DFT results

Formula	Symmetry	Case	Method	Remark	Result	measured
ordered GeSe0.5S0.5	Pmc21	temperature: 600, carriers: holes, doping: 19	r2SCAN's bands with HSE06's correction to the gap (with spin-orbit coupling)	-	theoretical SOC-corrected band gap 1.54 eV	GeSe0.5S0.5 (alloy, Pnma): band gap 1.28 eV (optical absorption)
ZnMgAsI	P-3m1	temperature: 900, carriers: electrons, doping: 19	r2SCAN's bands with HSE06's correction to the gap (with spin-orbit coupling)	-	theoretical SOC-corrected band gap 1.46 eV	-
Cr3FeTb4O12	P21/c	-	DFT-HSE06	4f levels left out	theoretical SOC-corrected band gap 3.39 eV	-
BiSbO3	R3c	-	DFT-HSE06	-	theoretical SOC-corrected band gap 3.33 eV; ΔE vs. competing phases 114 meV atom⁻¹	-
InAl7N8	Cm	-	DFT-HSE06	-	theoretical SOC-corrected band gap 4.56 eV; D_calc 3.94 g cm⁻³; ΔE vs. competing phases 54 meV atom⁻¹	-
antimony tribromide	Pnma	-	derived from HSE06 and from r2SCAN's bands fitted to HSE06's (with spin-orbit coupling)	-	theoretical SOC-corrected band gap 3.72 eV	-
Pb4Zr3TiO12	R3m	-	DFT-HSE06	-	theoretical SOC-corrected band gap 3.80 eV; D_calc 7.93 g cm⁻³	-
Sn8LiRb4TeI2Cl17	P1	-	HSEsol	-	theoretical SOC-corrected band gap 2.69 eV; D_calc 3.61 g cm⁻³; ΔE vs. competing phases 41 meV atom⁻¹	-
Sn5InIr4TiSc4Li5	I-4	-	r2SCANh	-	theoretical SOC-corrected band gap 1.30 eV; D_calc 8.49 g cm⁻³; ΔE vs. competing phases 1 meV atom⁻¹	-
α-gallium oxide	-	temperature: 300, bands: hse06, carriers: electrons, doping: 19	derived from HSE06 and from r2SCAN's bands fitted to HSE06's (with spin-orbit coupling)	-	theoretical SOC-corrected band gap 4.62 eV	band gap 5.1 eV (α, corundum)
DyCu4In3O8	R-3m	-	r2SCAN+U	4f levels left out	theoretical SOC-corrected band gap 1.40 eV	-
Sn2Mn2Tl3KTe8	P222	-	DFT-HSE06	-	theoretical SOC-corrected band gap 1.23 eV	-
barium zirconate	Pm-3m	-	r2SCANh	-	theoretical SOC-corrected band gap 4.55 eV; D_calc 6.22 g cm⁻³; ΔE vs. competing phases -53 meV atom⁻¹	BaZrO3 (cubic, Pm-3m): density 6.26 g/cm³ (theoretical (X-ray) density); BaZrO3 (perovskite, Pm-3m): band gap 5.0 eV (powder, optical spectroscopy)
In3O6B	P63/m	temperature: 300, carriers: electrons, doping: 19	r2SCAN's bands with HSE06's correction to the gap (with spin-orbit coupling)	-	theoretical SOC-corrected band gap 3.50 eV	-
molybdenum ditelluride	R-3m	temperature: 600, carriers: electrons, doping: 19	r2SCAN's bands with HSE06's correction to the gap (with spin-orbit coupling)	-	theoretical SOC-corrected band gap 1.24 eV	MoTe2 (2H, P63/mmc): band gap 1.0 eV
Lu4C3	I-43d	temperature: 300, carriers: electrons, doping: 19	DFT-r2SCAN	-	theoretical SOC-corrected band gap 0.79 eV	-
Li4Zn5In2SnN8	P-42m	-	DFT-HSE06	-	theoretical SOC-corrected band gap 1.21 eV; D_calc 5.86 g cm⁻³; ΔE vs. competing phases 84 meV atom⁻¹	-
Sc3InO6	R3	temperature: 900, carriers: electrons, doping: 19	r2SCAN's bands with HSE06's correction to the gap (with spin-orbit coupling)	-	theoretical SOC-corrected band gap 5.66 eV	-
Ga5As5H5IBr4	Cm	-	DFT-HSE06	-	theoretical SOC-corrected band gap 1.47 eV	-
CsAl3GeSb2	P42/mmc	-	DFT-HSE06	-	theoretical SOC-corrected band gap 0.32 eV; ΔE vs. competing phases 31 meV atom⁻¹	-
AlCr2Nb3O12	P2/c	-	DFT-r2SCAN	-	theoretical SOC-corrected band gap 2.00 eV	-
Ba16GeO17	P1	-	DFT-HSE06	-	theoretical SOC-corrected band gap 2.45 eV	-
BiAl6Ga4Sb7As2	P1	-	r2SCANh	-	theoretical SOC-corrected band gap 1.35 eV; D_calc 4.93 g cm⁻³; ΔE vs. competing phases 27 meV atom⁻¹	-
Sr2MgZnC4N8	Pban	-	r2SCANh	-	theoretical SOC-corrected band gap 4.93 eV; D_calc 3.40 g cm⁻³; ΔE vs. competing phases 61 meV atom⁻¹	-